DFT results

crystal; space group; system; method; remark; result; observed
LiMoS₂; P1̄, triclinic; -; r²SCAN; -; static dielectric constant 15.3; -
Ba12Cl5F19; P-62m; -; HSE06; -; "clamped-ion dielectric permittivity ε(∞) 2.54; refractive index 1.59; optical birefringence 0.009; R (below E_g) 0.052; α_el 59.3 Å³ per formula unit"; -
Ba(OH)Br·2H₂O; P4/nmm, tetragonal; -; r2SCAN+rVV10; -; mean atomic volume 12.0 Å3/atom; volume = 12.17 Å³/atom (diffraction)
MgCd₄Te₅; I4̄m2, tetragonal; -; r2SCAN+rVV10; -; "hull distance 1 meV/atom; cohesive energy 2.58 eV atom⁻¹; crystal density 5.37 g/cc; E_form (SOC) -0.610 eV atom⁻¹"; -
beta-OsP4; P-1; -; r²SCAN; -; "average self-force constant of Os 350 N/m; average self-force constant of P 269 N/m"; -
SrMn(SO₄)₂; R3̄, rhombohedral; absolute temperature 300 K; r2SCAN+U; -; "lattice thermal conductivity along the a axis within a single 100 nm grain 1.6 W/(m K); b-axis κ_ph within one 100 nm crystallite 1.6 W/(m K); intragrain lattice thermal conductivity along c for a grain size of 100 nm 1.4 W/(m K)"; -
Ag₂ZnO₄; I4₁/a, tetragonal; -; r²SCAN; -; mean atomic volume 11.6 Å3/atom; -
TiSnGeO₆; P3̄1c, trigonal; -; r²SCAN; -; "1D u_rms(Ti) at 0 K 0.038 Å; 1D u_rms(Sn) at 0 K 0.030 Å; 1D u_rms(Ge) at 0 K 0.034 Å; 1D u_rms(O) at 0 K 0.051 Å"; -
KNaPrNbO5; P4/nmm; -; HSE06; -; "clamped-ion dielectric permittivity ε(∞) 3.20; refractive index 1.79; optical birefringence 0.049; R (below E_g) 0.080; α_el 13.9 Å³ per formula unit"; -
BaY₂O₄; Pnma, orthorhombic; -; r²SCAN; without LO-TO splitting; ω_max(Γ) 573 1/cm; -
LaTiTaO6; C2; -; r²SCAN; signs depend on the cell's orientation; "second-order NLO tensor element d23 1.89 pm/V; second-order NLO tensor element d22 -1.22 pm/V; second-order NLO tensor element d14 -0.79 pm/V; second-order NLO tensor element d16 0.57 pm/V"; -
CaLaCoNbO₆; Pc, monoclinic; -; r2SCAN+U; -; "root-mean-square displacement of cobalt atoms along a at 298 K 0.069 Å; √⟨u_b²⟩ of Co at 298 K 0.069 Å; rms displacement of Co along c at 298 K 0.066 Å; root-mean-square displacement of niobium atoms along a at 298 K 0.062 Å; √⟨u_b²⟩ of Nb at 298 K 0.062 Å; rms displacement of Nb along c at 298 K 0.062 Å"; -
SrWON₂; Pca2₁, orthorhombic; -; r²SCAN; signs depend on the cell's orientation; "second-order NLO tensor element d31 25.1 pm/V; second-order NLO tensor element d33 20.0 pm/V; second-order NLO tensor element d32 19.9 pm/V"; -
SrMnAsF; P4/nmm, tetragonal; -; r²SCAN; -; "vib. free energy (50 K) 32 meV/atom; vib. free energy (100 K) 29 meV/atom; vib. free energy (200 K) 11 meV/atom; vib. free energy (298 K) -17 meV/atom; vib. free energy (600 K) -147 meV/atom; vib. free energy (1000 K) -378 meV/atom"; -
CoRu; Pmma, orthorhombic; -; r²SCAN; -; "root-mean-square displacement of cobalt atoms along a at 298 K 0.063 Å; √⟨u_b²⟩ of Co at 298 K 0.068 Å; rms displacement of Co along c at 298 K 0.060 Å; root-mean-square displacement of ruthenium atoms along a at 298 K 0.057 Å; √⟨u_b²⟩ of Ru at 298 K 0.054 Å; rms displacement of Ru along c at 298 K 0.057 Å"; -
BaB₅O₇F₃; Cmc2₁, orthorhombic; -; r²SCAN; -; "frequency of the strongest IR mode 1378 1/cm; intensity of the strongest infrared line 1714 km/mol; IR intensity summed over all modes 12892 km/mol; max. polar LO freq. 1477 1/cm"; -